Experimentally, Sr2FeO3Cl (P4/nmm) has an ordered moment of 3.93 μB (for Fe, at 4 K, by neutron diffraction, on a powder). Within LDA+U, tetragonal Sr₂FeO₃Cl (space group #129) is found to have an average DOS within approximately ±0.4 eV of the Fermi level of 0.018 states/eV per atom and a maximum spin magnetic moment on a single atom of 4.103 μ_B. monoclinic BaCaPdAg (space group #5) was studied in HSE06, where its average DOS within approximately ±0.4 eV of the Fermi level equals 0.417 states/eV per atom. Within HSE06, Hf2RePt (space group Cmmm) is found to have an average DOS within approximately ±0.4 eV of the Fermi level of 0.368 states/eV per atom. orthorhombic Zr₃Ir₂Cu (space group #65) was studied in r2SCAN, where its average DOS within approximately ±0.4 eV of the Fermi level equals 0.631 states/eV per atom. Within r2SCAN, hexagonal BaMgCu₂ (space group #194) is found to have an average DOS within approximately ±0.4 eV of the Fermi level of 0.500 states/eV per atom. Within r²SCAN+rVV10, a neutral vacancy on the Mo sublattice (next to 10 Mo and 4 Ta) in tetragonal TaMo₂ (space group #123) (supercell size: 24 atoms) is found to have an average DOS within approximately ±0.4 eV of the Fermi level of 0.657 states/eV per atom. The neutral Ta self-interstitial in orthorhombic Hf₂TaMoSi₂ (space group #26) (supercell size: 24 atoms) was studied in r2SCAN, where its average DOS within approximately ±0.4 eV of the Fermi level equals 0.341 states/eV per atom. Nb substituting for Mo (site 3 of 3) in WMo6 (space group I4/mmm) (3.33% Nb) was studied in r2SCAN, where its average DOS within approximately ±0.4 eV of the Fermi level equals 0.545 states/eV per atom. Within LDA, a Ta substitutional on Sc in tetragonal ScPt₂Ag (space group #139) (substitution level 1/8) is found to have an average DOS within approximately ±0.4 eV of the Fermi level of 0.371 states/eV per atom. A neutral Y-on-Al antisite (5-fold site) in orthorhombic Y₂PdAuAl₄ (space group #38) (supercell size: 32 atoms) was studied in rev-vdW-DF2, where its average DOS within approximately ±0.4 eV of the Fermi level equals 0.379 states/eV per atom. Within PBEsol, monoclinic Hf₅C₃Si₂ (space group #12) is found to have an average DOS within approximately ±0.4 eV of the Fermi level of 0.282 states/eV per atom. Y substituting for La in LaRuPdSi2 (space group I-4m2) (1 in 9) was studied in r2SCAN, where its average DOS within approximately ±0.4 eV of the Fermi level equals 0.509 states/eV per atom. Hf substituting for Zr in ZrPdTe4 (space group P-3m1) (1 in 4) was studied in rev-vdW-DF2, where its average DOS within approximately ±0.4 eV of the Fermi level equals 0.458 states/eV per atom. A neutral H interstitial defect in monoclinic PdF₅ (space group #15) (supercell size: 36 atoms) was studied in LDA, where its average DOS within approximately ±0.4 eV of the Fermi level equals 0.818 states/eV per atom. Within PBEsol, a neutral vacancy on the Al sublattice (site 2 of 3) in tetragonal Ba₂Ag₃ZnAl₄ (space group #115) (supercell size: 40 atoms) (remark: doubtful: the average over energy may be far from the value at the Fermi level itself, and can even change the other way) is found to have an average DOS within approximately ±0.4 eV of the Fermi level of 0.615 states/eV per atom. A Ga substitutional on Cd (site 3 of 3) in tetragonal CuCd₆InO₈ (space group #111) (substitution level 1/12) was studied in r²SCAN+D4, where its average DOS within approximately ±0.4 eV of the Fermi level equals 0.191 states/eV per atom, its cell spin magnetic moment equals 0.122 μ_B and its maximum spin magnetic moment on a single atom equals 0.071 μ_B. HgGeSe (space group P3m1) was studied in MVS, where its average DOS within approximately ±0.4 eV of the Fermi level equals 0.203 states/eV per atom. A Bi substitutional on As (9-fold site) in hexagonal CaRh₆As₄ (space group #187) (substitution level 1/12) was studied in HSE03, where its average DOS within approximately ±0.4 eV of the Fermi level equals 0.382 states/eV per atom. tetragonal V₇Pd (space group #139) was studied in HSE06, where its average DOS within approximately ±0.4 eV of the Fermi level equals 0.659 states/eV per atom. trigonal PbSnS₂ (space group #156) was studied in r²SCAN-L, where its average DOS within approximately ±0.4 eV of the Fermi level equals 0.026 states/eV per atom. cubic GdNi₇O₁₂ (space group #204) was studied in HISS, where its average DOS within approximately ±0.4 eV of the Fermi level equals 0.105 states/eV per atom, its spin polarisation of the electronic states near the Fermi level equals 100 % and its maximum spin magnetic moment on a single atom equals 6.982 μ_B. Cl substituting for Se (site 2 of 2) in Y8GaP3Se4 (space group R-3m) (1 in 8) was studied in SOGGA, where its average DOS within approximately ±0.4 eV of the Fermi level equals 0.340 states/eV per atom. A neutral Al-on-Ge antisite in tetragonal Ni₉AlGe₂ (space group #123) (supercell size: 48 atoms) was studied in SOGGA, where its average DOS within approximately ±0.4 eV of the Fermi level equals 0.937 states/eV per atom, its cell spin magnetic moment equals 0.022 μ_B and its maximum spin magnetic moment on a single atom equals 0.001 μ_B. Within r²SCAN+D3(BJ), a S substitutional on O (2-fold site) in orthorhombic PdHgRh₂O₆ (space group #65) (substitution level 1/18) is found to have an average DOS within approximately ±0.4 eV of the Fermi level of 0.618 states/eV per atom. tetragonal Mg₅In₄Ga (space group #123) was studied in LDA, where its average DOS within approximately ±0.4 eV of the Fermi level equals 0.374 states/eV per atom. Within PBEsol, monoclinic Rh₃PtGa₂ (space group #10) is found to have an average DOS within approximately ±0.4 eV of the Fermi level of 0.696 states/eV per atom. A neutral vacancy on the S sublattice in tetragonal UAsS (space group #139) (supercell size: 30 atoms) was studied in rVV10, where its average DOS within approximately ±0.4 eV of the Fermi level equals 1.583 states/eV per atom, its spin polarisation of the electronic states near the Fermi level equals 68.16 % and its maximum spin magnetic moment on a single atom equals 1.919 μ_B. A Ta substitutional on Np in monoclinic NpSi₂ (space group #15) (substitution level 1/8) was studied in LDA, where its average DOS within approximately ±0.4 eV of the Fermi level equals 1.684 states/eV per atom, its spin polarisation of the electronic states near the Fermi level equals 9.44 %, its cell spin magnetic moment equals 3.728 μ_B and its maximum spin magnetic moment on a single atom equals 3.236 μ_B. tetragonal Sr₂AgSn₅ (space group #107) was studied in r²SCAN+D3(BJ), where its average DOS within approximately ±0.4 eV of the Fermi level equals 0.385 states/eV per atom. A Mg substitutional in bcc Ta (substitution level 1/32) was studied in r2SCAN, where its average DOS within approximately ±0.4 eV of the Fermi level equals 1.205 states/eV per atom. Within WC, a neutral Ti-on-Ge antisite in trigonal Ti₆Ge₂Si (space group #157) (supercell size: 54 atoms) is found to have an average DOS within approximately ±0.4 eV of the Fermi level of 0.772 states/eV per atom. Within AM05, a neutral Ti-on-Ge antisite in TiVGe (space group I4/mmm) (30-atom cell) is found to have an average DOS within approximately ±0.4 eV of the Fermi level of 0.730 states/eV per atom.